r²SCAN+D3(BJ)-ATM predicts that orthorhombic CuNaSe (Cmcm) has a static dielectric constant of 9.9.
r²SCAN+D4 predicts that BaSrAgAuO4 (P-1) (remark: doubtful) has a static dielectric constant of 15.6.
r2SCAN meta-GGA predicts that MgCd2BeS4 (Pm) has a static dielectric constant of 8.6.
r2SCAN meta-GGA predicts that cubic In2BaO4 (Fd-3m) (at 6 GPa) has a static dielectric constant of 9.9.
GGA-PBEsol predicts that tetragonal AgLi2NaI4 (I-42m) (-3% uniaxial strain along [110]) has a static dielectric constant of 5.2.
PBEsol+U predicts that 2H-CuScO2 has a static dielectric constant of 12.5.
r2SCAN meta-GGA predicts that orthorhombic Zn2MgTe3 (Cmc21) has a static dielectric constant of 9.2.
r²SCAN+D3(BJ) gives tetragonal Ca3BeO4 (I-42m) a static dielectric constant of 13.6.
GGA-PBEsol predicts that rhombohedral CaGeTe2 (R-3m) (at 1 GPa) has a static dielectric constant of 37.1.
r2SCAN meta-GGA predicts that trigonal AcLi2NaP2 (P-3m1) (-1.5% biaxial strain in the (0001) plane) has a static dielectric constant of 21.7.
r²SCAN+D3(BJ)-ATM gives orthorhombic TiAg2Rb2Se4 (C222) a static dielectric constant of 8.9.
r2SCAN meta-GGA predicts that M'-TaLuO4 has a static dielectric constant of 18.0. Experimentally, it has a static permittivity of 16.2 (M'-type fergusonite, P2/a, ceramic, 300 K, infrared reflectivity fit).
GGA-PBEsol gives cubic RhAsTe (P213) (on the lattice of RhAsSe) (remark: doubtful) a static dielectric constant of 28.6.
r²SCAN+D3(BJ) predicts that tetragonal Hf3Ba4O10 (I4/mmm) (at 2 GPa) has a static dielectric constant of 28.8.
r2SCAN meta-GGA predicts that hexagonal SrHOI (P63mc) (at 3 GPa) has a static dielectric constant of 6.4.
r2SCAN meta-GGA gives cubic TaKF6 (Fm-3m) a static dielectric constant of 3.4.
GGA-PBEsol predicts that orthorhombic Be4ZnS2Se3 (Imm2) has a static dielectric constant of 8.2.
GGA-PBEsol gives cubic ordered Mg0.25Zn0.75Te (P-43m) a static dielectric constant of 10.6.
r2SCAN meta-GGA predicts that tetragonal Cd2SiS4 (I-42m) (+1% uniaxial strain along [100]) has a static dielectric constant of 8.7.
GGA-PBEsol predicts that monoclinic Ga2SrO4 (C2) (on the lattice of SrAl2O4) has a static dielectric constant of 11.2. Experimentally, unstrained Ga2SrO4 (P21/c) has a static permittivity of 9.2 (ceramic, microwave frequency, sintered at 1275 C).
GGA-PBEsol gives ScGaN2 (P2/m) (remark: doubtful) a static dielectric constant of 78.2.
r2SCAN meta-GGA predicts that 21R-SiC (+1.2% uniaxial strain along [1-100]) has a static dielectric constant of 10.0. Experimentally, unstrained SiC (α, wurtzite type) has a static permittivity of 10.2 (at 1 MHz).
LDA+U gives rhombohedral TiLa2MgO6 (R-3) a static dielectric constant of 42.8. As measured, La(Mg0.5Ti0.5)O3 (alloy, P21/c) has a static permittivity of 27 (ceramic, microwave frequency, sol-gel prepared).
GGA-PBEsol predicts that trigonal PdV2BaO8 (P-3) (+2% biaxial strain in the (11-20) plane, other dimensions held) has a static dielectric constant of 14.9.
r2SCAN meta-GGA predicts that orthorhombic Zn2Cd2S3Se (Cmm2) (+1.2% uniaxial strain along [010]) has a static dielectric constant of 9.3.
GGA-PBEsol gives KAgC2N2 (C2/m) a static dielectric constant of 3.7.
GGA-PBEsol gives Cu2ZnSiS4 (Pmn21) (-1.5% biaxial strain in the (001) plane) a static dielectric constant of 9.6.
GGA-PBEsol gives cubic GaAuHf (F-43m) (remark: doubtful) a static dielectric constant of 23.0.
r2SCAN meta-GGA gives rhombohedral ZnNaSeH (R-3m) (+1.5% biaxial strain in the (11-20) plane, other dimensions held) a static dielectric constant of 10.3.
GGA-PBEsol gives monoclinic Y2InScN4 (Cm) (remark: doubtful) a static dielectric constant of 57.1.
r²SCAN+D4 gives Ba2SrCaBi2Br2 (R3m) a static dielectric constant of 10.5.
r2SCAN meta-GGA gives rhombohedral Zn3CdSe3Te (R3m) (remark: doubtful) a static dielectric constant of 10.2.